Computed values

compound	symmetry	case	method	remark	result	measured
Ni3Ti2Si4	Cmce	(1 1 0) slab, 4.7 Å film	hybrid DFT (HSE06)	doubtful: it includes the strain energy of another functional's geometry	surface energy 2.02 J/m2	-
Co2HfP2	P-3m1	-	hybrid DFT (HSE06)	-	density of states within about 0.2 eV of the Fermi level 0.479 states/eV per atom	-
CuSrSeF	P4/nmm	(1 0 0) slab, 6.0 Å film	DFT-PBEsol	-	ionization energy 3.21 eV	-
A15 V3Sb	Pm-3n	Ga_Sb, 1 in 8	hybrid DFT (HSE06)	-	substitution energy 0.45 eV	-
ScLuLa4O9	Cm	Cl_O (site 1 of 9), 1 in 18	DFT-PBEsol	doubtful: two programs disagree under PBEsol	substitution energy 2.53 eV	-
Gd2O2Te	I4/mmm	-	DFT-PBEsol	-	volume 19.2 Å³/atom	volume 19.67 Å³/atom (diffraction)
Ga2Ag3Au8	Cmmm	Ag_Au^0 (9-fold site), 26-atom cell	hybrid DFT (HSE06)	-	density of states within about 0.4 eV of the Fermi level 0.261 states/eV per atom	-
Ni4PdFe3	Pmma	Co_Fe (site 3 of 3), 1 in 12	DFT-PBEsol	-	density of states within about 0.4 eV of the Fermi level 0.876 states/eV per atom; spin polarisation near the Fermi level -51.58 %; net spin moment of the cell 42.95 μB; largest spin moment on one atom 2.842 μB	-
Ti3Ba3PO8	P1	far pair	DFT (r2SCAN)	-	lattice constant a 5.612 Å; lattice constant b 6.517 Å; lattice constant c 14.84 Å; shortest distance between the two P atoms 5.406 Å	-
AlGa2Au3	-	(001)-oriented film, about 10 Å thick ({001} on the underlying tetragonal axes), with Cu for the outermost Au	DFT (r2SCAN)	-	density of states within about 0.2 eV of the Fermi level 0.209 states/eV per atom	-
PtIrZr4	P4/mcc	(1 0 1) slab, 8.4 Å film	hybrid DFT (HSE06)	-	work function 3.64 eV	-
CoNi2Al2	R-3m	-	DFT-PBEsol	-	calculated band gap 0.00 eV	-